Calculated properties

CdInSSb (11-20) (R3m, rhombohedral) (8.8 Å film) was studied in PBEsol+D3(BJ), where its theoretical band-gap energy equals 1.30 eV.
Within HSE06 hybrid DFT, Ta2Ti (110) (I4/mmm, tetragonal) (7.0 Å film) is found to have a theoretical band-gap energy of 0.00 eV.
La4Sn3Y (101) (I4/mcm, tetragonal) (8.3 Å film) was studied in HSE06 hybrid DFT, where its theoretical band-gap energy equals 0.00 eV.
Experimentally, Zn0.40Cd0.60Te (alloy, F-43m) has a band gap of 1.84 eV (film, 4.5 K, exciton photoluminescence plus binding energy). The (010) surface of Cd3Zn2Te5 (Cm) (6.7 Å film) was studied in BEEF-vdW, where its theoretical band-gap energy equals 1.54 eV.
Within HSE06 hybrid DFT, AuBi3Ni (P21/m, monoclinic) is found to have a theoretical band-gap energy of 0.00 eV.
Within r2SCAN meta-GGA, BiSe4Tl5 (100) (C2/m, monoclinic) (8.4 Å film) is found to have a theoretical band-gap energy of 0.78 eV.
Within WC, CsRb3Na2As2 (P3m1) (remark: doubtful: the gap is so narrow that the bands may be crossed or inverted) is found to have a theoretical band-gap energy of 0.12 eV.
Within HSE12, Ag2Ba3Sn2 (C2/m, monoclinic) is found to have a theoretical band-gap energy of 0.00 eV.
Nb5Sn (100) (Cmmm, orthorhombic) (6.9 Å film) was studied in r2SCAN meta-GGA, where its theoretical band-gap energy equals 0.00 eV.
BaP2RhRu (100) (I-4m2, tetragonal) (7.9 Å film) was studied in HSE06 hybrid DFT, where its theoretical band-gap energy equals 0.00 eV.
AgAlZr (11-20) (P63/mmc, hexagonal) (4.5 Å film) was studied in HSE06 hybrid DFT, where its theoretical band-gap energy equals 0.00 eV.
Within HSE06 hybrid DFT, BiLaO2Se (010) (P21/m, monoclinic) (8.1 Å film) is found to have a theoretical band-gap energy of 3.08 eV.
ScInN2 (P3m1) was studied in HISS, where its theoretical band-gap energy equals 2.81 eV.
Experimentally, bulk Nb2O5 (phase not stated) has a band gap of 3.4 eV (approximate). Within DFT (PBEsol), R-niobium pentoxide (010) (3.8 Å film) is found to have a theoretical band-gap energy of 2.68 eV.
Within r2SCAN meta-GGA, Zn4SiGe3As8 (C2) is found to have a theoretical band-gap energy of 0.00 eV.
ZnCd2In3P3Se3 (Cm) was studied in r2SCAN meta-GGA, where its theoretical band-gap energy equals 1.09 eV.
CoSiY (100) (P4/nmm, tetragonal) (5.9 Å film) was studied in DFT-LDA, where its theoretical band-gap energy equals 0.00 eV.
AgCu3Ru2 (Amm2, orthorhombic) was studied in HISS, where its theoretical band-gap energy equals 0.00 eV.
Within HSE06 hybrid DFT, InMgSr3 (010) (Cmcm, orthorhombic) (11.0 Å film) is found to have a theoretical band-gap energy of 0.00 eV.
Within PBEsol+SOC, TaNbMoMn (P4mm) is found to have a theoretical band-gap energy of 0.00 eV.
The (001) surface of Mg5In6Ga (Immm) (20.2 Å film) was studied in HSE06 hybrid DFT, where its theoretical band-gap energy equals 0.00 eV.
Fe7Ni2 (0001) (P-3m1, trigonal) (7.3 Å film) was studied in PBEsol+DMFT, where its theoretical band-gap energy equals 0.00 eV.
Within r2SCAN+SOC, AuPt4Sn (001) (P21/m, monoclinic) (13.8 Å film) is found to have a theoretical band-gap energy of 0.00 eV.
Within HSE06 hybrid DFT, HgAl2Te2Se2 (P1) is found to have a theoretical band-gap energy of 1.97 eV.